GeSb2Se2Te2 [#166], biaxially strained by -1.5% in the (0001) plane
functional: LDA
electronic density of states near the Fermi level (within about 0.2 eV): 0.167 states/eV per atom
total energy per atom referenced to zero strain: 2.776 meV/atom
mean in-plane normal stress in the tension-positive convention: -0.965 GPa

ScYAl2O6 [#44]
functional: PBEsol
remark: without LO-TO splitting
highest-frequency Γ mode without LO–TO splitting: 756 cm-1

NiFe [#69], uniaxially strained by +2% along [100], zero transverse strain
functional: PBEsol
magnetic moment per atom: 1.58 μB/atom
experiment: unstrained Fe0.5Ni0.5 (alloy, Fm-3m): saturation moment per atom = 1.65 μB (magnetisation)

SrRuO3 [#140], biaxially strained by +1.6% in the (001) plane
functional: PBEsol
unit cell dimension a: 5.570 Å
cell length c: 7.803 Å
mass per unit volume: 6.493 g/cm³
mean nearest-neighbour distance: 2.088 Å
shortest center-to-vertex distance in the Sr coordination polyhedron: 2.539 Å
distance from strontium to the furthest atom in its first coordination sphere: 3.026 Å
experiment: unstrained SrRuO3 (orthorhombic perovskite, Pnma): density = 6518 kg/m³, or 6.518 g/cm³

MnFePtPd [#65], biaxially strained by +2% in the (001) plane
functional: SevenNet-0 (machine-learned potential)
remark: doubtful: it relaxed to a cell whose proportions differ from the given one's by over 8%
total energy per atom referenced to zero strain: 13.57 meV/atom
mean in-plane normal stress in the tension-positive convention: 7.464 GPa

cubic GaSb, uniaxial strain ε = -1.6% along [001]
functional: PBE+D3
remark: without LO-TO splitting
highest-frequency Γ mode without LO–TO splitting: 217 cm-1
experiment: GaSb (F-43m): highest zone-centre phonon = 226 cm⁻¹ (by Raman scattering, on a bulk sample)

InGa2As3 [Imm2], +1% biaxial strain in the (010) plane, other dimensions held
functional: PBEsol
mean nearest-neighbour distance: 2.490 Å
shortest center-to-vertex distance in the As coordination polyhedron: 2.462 Å
distance from arsenic to the furthest atom in its first coordination sphere: 2.646 Å

CrI3, nanosheet
functional: HSEsol
largest local magnetic moment (spin contribution): 3.216 Bohr magnetons